RPA@r²SCAN predicts that LaGa<sub>2</sub> (P6/mmm, no. 191) has an energy of formation of -0.78 eV per atom. In the lab, LaGa2 (P6/mmm) shows a formation enthalpy of -207.6 kJ/mol (298 K, direct synthesis calorimetry).